| Compound | Symmetry | System | Theory | Remark | Calculated widest gap near the Fermi level [eV] | Calculated gap between filled and empty levels [eV] | experimental value |
|---|---|---|---|---|---|---|---|
| CuPt-ordered Ga2PAs | R3m | neutral Ga vacancy (next to 3 As and 1 P), 28-atom cell | PBE | doubtful: the moment doesn't fit the electron count, so bands are partly filled on this k-mesh | 0.541 | 0.000 | undoped Ga2PAs (alloy, F-43m): band gap = 2.0 eV (300 K) |
| BP | I-4m2 | biaxially strained by +1.5% in the (001) plane | HSE06+D3(BJ)-ATM | - | 1.682 | 1.682 | unstrained BP (sphalerite): band gap = 2.1 eV (298 K, approximate) |
| GeSi4 | Cm | - | PBEsol | doubtful: the k-points may have missed a band edge, or a crossing of bands | 0.482 | 0.482 | Si0.8Ge0.2 (alloy, amorphous): optical gap = 1.62 eV (film, hydrogenated (a-Si1-xGex:H), glow discharge) |
| Ge3Si7 | C2 | - | LDA | - | 0.538 | 0.538 | Si0.7Ge0.3 (alloy, amorphous): optical gap = 1.55 eV (film, hydrogenated (a-Si1-xGex:H), glow discharge) |
| HfZrO4 | Pc | - | LDA | - | 3.679 | 3.679 | - |
| Hf4ZrSe10 | P-3m1 | - | PBEsol | - | 0.312 | 0.312 | - |
| GeAs | - | Al substituting for Ge (site 3 of 3) in a sheet, 16.7% Al | PBEsol | - | 1.071 | 0.000 | - |
| WMoSe3Te | P3m1 | - | optB88-vdW | - | 0.622 | 0.622 | - |